First-principles data

Calculations on inverse Heusler Fe2CoSi (F-43m) (+3% biaxial strain in the (001) plane) with HSE12s (remark: doubtful: the run may have ended in a false, metastable or unconverged electronic or spin state) yield a net magnetic moment μ of 1.88 μB/atom. In the lab, unstrained Fe2CoSi (inverse Heusler Xa (Hg2CuTi type), F-43m) shows a saturation moment per atom of 1.248 μB.
Calculations on PbTi2SnO6 (Amm2) (-0.5% uniaxial strain along [100]) with DFT (PBEsol) (remark: doubtful) yield an electron band mass of 1.10 m_e.
With rev-vdW-DF2, we obtain for ordered Sn0.375Si0.625C (P3m1, #156) (pressure: 1.5 GPa) a D(E) averaged from about 0.4 eV below to about 0.4 eV above E_F of 0.187 states/eV per atom.
Calculations on ordered In0.4Ga0.6As0.8Sb0.2 (I-4m2, #119) (uniaxial strain ε = -1% along [100]) with r2SCAN meta-GGA yield a length of lattice vector c of 29.92 Å, a crystal density of 5.490 g/cm³, a mean nearest-neighbor separation of 2.541 Å, a distance from gallium to the closest atom in its first coordination shell of 2.482 Å, a maximum first-shell bond length around gallium of 2.498 Å and a mean transverse strain ε_trans of 0.235 %.
With SevenNet-l3i5 (machine-learned potential), we obtain for Mo3Ti4 (C2/m, #12) a formation energy from the elements of -0.19 eV per atom.
Calculations on RhCo2Cu2Al5 (C2/m) with r2SCAN meta-GGA yield a D(E) averaged from about 0.2 eV below to about 0.2 eV above E_F of 0.452 states/eV per atom.
With r2SCAN meta-GGA, we obtain for AuPd2Sr4 (R-3m, #166) (R-3m-ordered, unlike-pair fraction 100%) a calculated energy gap of 0.00 eV.
Calculations on InCu4Ca (F-43m, #216) ((110) in-plane biaxial strain of +3%) with r2SCAN meta-GGA yield a D(E) averaged from about 0.2 eV below to about 0.2 eV above E_F of 0.446 states/eV per atom, a strain energy E_s of 13.08 meV/atom and a mean in-plane stress (negative in compression) of 4.419 GPa.
With PET-OMAD-S (machine-learned potential), we obtain for Nb3WO6 (R3) a VRH shear modulus G of 98.46 GPa, a modulus of elasticity (Hill average) of 260.9 GPa, a c11 of 315.5 GPa, a c12 of 194.1 GPa, a c13 of 203.7 GPa and a c33 of 424.7 GPa.
Calculations on CuBSSe (Cc) (at 12 GPa) with DFT (PBEsol) yield a volume per atom of 13.9 A^3/atom.
Calculations on Pd2Yb (Fd-3m, #227) with DFT (PBEsol) (remark: doubtful: two programs disagree under PBEsol) yield a D(E) averaged from about 0.2 eV below to about 0.2 eV above E_F of 4.915 states/eV per atom.
With DFT (PBEsol), we obtain for Ag5Te2Se (C2/c, #15) (remark: doubtful: the average over energy may be far from the value at the Fermi level itself, and can even change the other way) a D(E) averaged from about 0.4 eV below to about 0.4 eV above E_F of 0.339 states/eV per atom.